Simulation summary

When In₃Ag₂Co₂Sb₃ [No. 156] is calculated with HSE06, the atomic volume is 21.2 Å^3/atom.

We ran PBEsol on Hf₄MoSi₃ [No. 140] and found that its atomic volume is 17.0 Å^3/atom.

We ran HSE06+D3 on Ti₃PtS₈ [No. 166] ((0001) plane strained biaxially by +3%) and found that its atomic volume is 20.6 Å^3/atom.

When Sn₇Ge₄C [No. 156] is calculated with GFN1-xTB (tight binding), the atomic volume is 27.1 Å^3/atom.

When C₁₃H₁₁Br₂N₂Sb [No. 8] (under an applied pressure of 2 GPa) is calculated with BEEF-vdW, the atomic volume is 11.7 Å^3/atom. Experiment gives C13H11Br2N2Sb (Cm) at ambient pressure a volume of 12.23 Å³/atom (120 K, diffraction).

When CoPtIr₂Si₅ [No. 156] is calculated with r2SCAN+rVV10, the atomic volume is 14.7 Å^3/atom.

When Zr₂Co₂Ag [No. 127] is calculated with PBEsol, the atomic volume is 15.8 Å^3/atom.

We ran MS-PBEl on A15 V₃Au [No. 223] ((111) plane strained biaxially by +0.75%) and found that its atomic volume is 14.2 Å^3/atom. Measurements on unstrained V3Au (Pm-3m) find a volume of 15.57 Å³/atom (diffraction).

When RbRhS2 [R3m] is calculated with HSE06, the atomic volume is 21.0 Å^3/atom.

When infinite-layer CaCuO₂ is calculated with MACE-MPA-0 (machine-learned potential), the atomic volume is 12.1 Å^3/atom.

We ran MACE-MPA-0 (machine-learned potential) on Ti2Ni3 [Cmcm] (+3% uniaxial strain along [100]) and found that its atomic volume is 13.1 Å^3/atom.

When TaFe₄Cd [No. 216] is calculated with LDA, the atomic volume is 12.4 Å^3/atom.